Computed values

PET-OMAD-S (machine-learned potential) run on C1 I2 N2 Sr2 (C2/m) finished: volume = 28 Å³/atom
rVV10 run on 1T-platinum diselenide (P-3m1), +0.5% uniaxial deformation along [11-20] finished: volume = 22 Å³/atom; vs experiment: unstrained PtSe2 (P-3m1): volume 20.18 Å³/atom (diffraction)
HSE06 run on Ga1 Nb6 Ni1 (Pm-3) finished: volume = 17 Å³/atom
r²SCAN run on Mg3Hf2TiIr3Al3 (Imm2) finished: volume = 16 Å³/atom